Computed values

Calculations on Br_Se in rhombohedral InGaSeTe (R3m, #160) (x_Br = 25%) with r2SCAN+D3(BJ) yield a theoretical largest energy gap near the Fermi level of 0.231 eV and a theoretical gap between the highest occupied and lowest unoccupied levels of 0.000 eV.
Calculations on triclinic Y₂InGaAl₂N₆ (P1, #1) with r2SCAN+D3(BJ)-ATM yield a theoretical largest energy gap near the Fermi level of 2.719 eV and a theoretical gap between the highest occupied and lowest unoccupied levels of 2.719 eV.
Calculations on orthorhombic SnGeSi₂O₈ (Immm, #71) with TPSS yield a theoretical largest energy gap near the Fermi level of 2.390 eV and a theoretical gap between the highest occupied and lowest unoccupied levels of 2.390 eV.
With HSE06@PBE, we obtain for Ta2O5 (Cmmm) a theoretical largest energy gap near the Fermi level of 3.931 eV and a theoretical gap between the highest occupied and lowest unoccupied levels of 3.931 eV. Measurements on Ta2O5 (phase not stated) find a band gap of 4.0 eV (n-type).
Calculations on Cd_Mg⁰ in trigonal magnesium cadmium sulfide (MgCdS₂) (P3m1, #156) (36-atom host supercell) with HSEsol yield a theoretical largest energy gap near the Fermi level of 2.910 eV and a theoretical gap between the highest occupied and lowest unoccupied levels of 2.910 eV.
With HSE06@PBE, we obtain for orthorhombic cesium lead oxide (Cs₂PbO₃) (Cmcm, #63) a theoretical largest energy gap near the Fermi level of 2.968 eV and a theoretical gap between the highest occupied and lowest unoccupied levels of 2.968 eV.
Calculations on trigonal Mo₂S₃Se (P3m1, #156) with r2SCAN+D3(BJ)-ATM yield a theoretical largest energy gap near the Fermi level of 0.815 eV and a theoretical gap between the highest occupied and lowest unoccupied levels of 0.815 eV. Experimentally, Mo2S3Se (alloy, P63/mmc) has an optical gap of 1.79 eV (1 layer, photoluminescence).
With r²SCAN, we obtain for trigonal lithium iron fluoride (Li₃FeF₆) (P3̄1m, #162) (remark: doubtful) a theoretical largest energy gap near the Fermi level of 2.673 eV.
With HSE06, we obtain for trigonal magnesium zinc oxide (MgZn₇O₈) (P3m1, #156) a theoretical largest energy gap near the Fermi level of 2.703 eV and a theoretical gap between the highest occupied and lowest unoccupied levels of 2.703 eV.
With PBEsol+U, we obtain for a neutral F vacancy in perovskite KNiF3 (Pm-3m) (40-atom cell) (remark: doubtful: the moment doesn't fit the electron count, so bands are partly filled on this k-mesh) a theoretical largest energy gap near the Fermi level of 2.356 eV and a theoretical gap between the highest occupied and lowest unoccupied levels of 0.000 eV. When undoped KNiF3 (cubic perovskite, Pm-3m) is measured, the band gap is 6.2 eV (approximate value).
With HSE03, we obtain for monoclinic W₄Se₅S₃ (Cm, #8) a theoretical largest energy gap near the Fermi level of 1.248 eV and a theoretical gap between the highest occupied and lowest unoccupied levels of 1.248 eV.
With optB88-vdW, we obtain for V_N⁰ (next to 3 Sc and 3 Y) in rhombohedral yttrium scandium indium nitride (YSc₂InN₄) (R3m, #160) (32-atom host supercell) a theoretical largest energy gap near the Fermi level of 0.482 eV and a theoretical gap between the highest occupied and lowest unoccupied levels of 0.000 eV.
With PBE0, we obtain for V_Si⁰ (site 2 of 2) in trigonal TiSiC₂ (P3m1, #156) (biaxially strained by -1.5% in the (0001) plane (ordered-cell indices), supercell of 32 atoms) (remark: doubtful: the cell, or its vacuum, may be too small for this result) a theoretical largest energy gap near the Fermi level of 2.295 eV and a theoretical gap between the highest occupied and lowest unoccupied levels of 2.295 eV.
Calculations on Ga_Mn in rhombohedral manganese sulfide (MnS) (R3̄m, #166) (1-in-14 replacement) with r²SCAN yield a theoretical largest energy gap near the Fermi level of 0.504 eV and a theoretical gap between the highest occupied and lowest unoccupied levels of 0.504 eV.
With r²SCAN, we obtain for V_Cr⁰ in O3-type NaCrS₂ (28-atom host supercell) a theoretical largest energy gap near the Fermi level of 1.353 eV and a theoretical gap between the highest occupied and lowest unoccupied levels of 0.000 eV.
With r²SCAN, we obtain for V_Hf⁰ in rhombohedral HfSiC₂ (R3m, #160) (28-atom host supercell) a theoretical largest energy gap near the Fermi level of 0.419 eV and a theoretical gap between the highest occupied and lowest unoccupied levels of 0.000 eV.
With PBE0@PBE, we obtain for tetragonal potassium palladium chloride (K₂PdCl₄) (P4/mmm, #123) (remark: doubtful) a theoretical largest energy gap near the Fermi level of 3.754 eV. In experiments on K2PdCl4 (P4/mmm), the optical gap is 1.83 eV (single crystal, 8 K, optical absorption).
With HSE06, we obtain for v_O⁰ (site 1 of 4) in orthorhombic tantalum vanadium oxide (TaVO₅) (Pnma, #62) (28-atom host supercell) a theoretical largest energy gap near the Fermi level of 1.799 eV, a theoretical gap between the highest occupied and lowest unoccupied levels of 0.861 eV, a total spin moment per cell of 2 μB and a largest atomic spin magnetic moment of 1.649 μB.
With r2SCAN+D3(BJ), we obtain for Sb_Si in rhombohedral Cd₂GeSiO₆ (R3, #146) (1-in-4 replacement) a theoretical largest energy gap near the Fermi level of 2.266 eV and a theoretical gap between the highest occupied and lowest unoccupied levels of 0.000 eV.
Calculations on Teᵢ⁰ in trigonal Zn₃SSeTe (P3m1, #156) (36-atom host supercell) with PBE yield a theoretical largest energy gap near the Fermi level of 0.459 eV and a theoretical gap between the highest occupied and lowest unoccupied levels of 0.459 eV.
Calculations on cubic SrCl₂ with HSE06@PBE yield a theoretical largest energy gap near the Fermi level of 6.545 eV and a theoretical gap between the highest occupied and lowest unoccupied levels of 6.545 eV. When it is measured, the band gap is 7.5 eV (Cl K and L2).
With HSE06, we obtain for V_Al⁰ (site 2 of 4) in monoclinic Al₄As₃Sb (Cm, #8) (biaxially strained by +1.2% in the (101̄0) plane (ordered-cell indices), supercell of 32 atoms) (remark: doubtful: the moment doesn't fit the electron count, so bands are partly filled on this k-mesh) a theoretical largest energy gap near the Fermi level of 0.726 eV, a theoretical gap between the highest occupied and lowest unoccupied levels of 0.000 eV, a total spin moment per cell of 2 μB and a largest atomic spin magnetic moment of 0.270 μB.
Calculations on Se_As (site 2 of 3) in triclinic Ca₂Be₄As₃P (P1, #1) (1-in-15 replacement) with r²SCAN yield a theoretical largest energy gap near the Fermi level of 0.979 eV and a theoretical gap between the highest occupied and lowest unoccupied levels of 0.000 eV.
Calculations on trigonal Zn₂SSe (P3m1, #156) with PBEsol yield a theoretical largest energy gap near the Fermi level of 1.282 eV and a theoretical gap between the highest occupied and lowest unoccupied levels of 1.282 eV.
Calculations on O_N (next to 6 Al) in cubic aluminum gallium nitride (Al₃GaN₄) (Pm3̄m, #221) (1-in-16 replacement) with PBEsol yield a theoretical largest energy gap near the Fermi level of 1.682 eV and a theoretical gap between the highest occupied and lowest unoccupied levels of 0.000 eV. When Al0.75Ga0.25N (alloy, wurtzite, P63mc) is measured, the band gap is 5.25 eV (film, 300 K, deep-UV photoluminescence).
With r2SCAN+rVV10, we obtain for S_N (next to 6 Sc) in trigonal scandium indium nitride (Sc₂InN₃) (P3̄m1, #164) (1-in-12 replacement) a theoretical largest energy gap near the Fermi level of 1.213 eV and a theoretical gap between the highest occupied and lowest unoccupied levels of 0.000 eV.
Calculations on a neutral O vacancy (site 2 of 4) in MgGa2O4 (R3m) (28-atom cell) with HSE06@PBE yield a theoretical largest energy gap near the Fermi level of 2.215 eV and a theoretical gap between the highest occupied and lowest unoccupied levels of 2.215 eV.
Calculations on rhombohedral thallium bismuth selenide (TlBiSe₂) (R3̄m, #166) with PBE yield a theoretical largest energy gap near the Fermi level of 0.246 eV and a theoretical gap between the highest occupied and lowest unoccupied levels of 0.246 eV.
Calculations on Cd_In in orthorhombic indium bromide (InBr) (Cmcm, #63) (1-in-12 replacement) with HSEsol (remark: doubtful) yield a theoretical largest energy gap near the Fermi level of 0.575 eV. Experimentally, undoped InBr (Cmcm) has a band gap of 2.13 eV (single crystal, 2 K, wavelength-modulated absorption).
Calculations on tetragonal lithium strontium nitride (LiSrN) (P4₂/mmc, #131) with r2SCANh yield a theoretical largest energy gap near the Fermi level of 1.177 eV and a theoretical gap between the highest occupied and lowest unoccupied levels of 1.177 eV.
With PBEsol+U, we obtain for orthorhombic hafnium zirconium titanium oxide (HfZrTi₂O₈) (Cmm2, #35) a theoretical largest energy gap near the Fermi level of 2.511 eV and a theoretical gap between the highest occupied and lowest unoccupied levels of 2.511 eV.
With HSE06+D3(BJ), we obtain for trigonal Ti₁₂Si₁₂C₂₃As (P3m1, #156) (remark: doubtful: the moment doesn't fit the electron count, so bands are partly filled on this k-mesh) a theoretical largest energy gap near the Fermi level of 1.034 eV, a theoretical gap between the highest occupied and lowest unoccupied levels of 0.000 eV and a largest atomic spin magnetic moment of 0.086 μB.